Measurements on Ni3Sn (Fm-3m) find a volume of 13.37 Å³/atom (diffraction). Calculations on Ni3Sn in Fm-3m with OFR2 yield a volume of 12.5 Å³ per atom.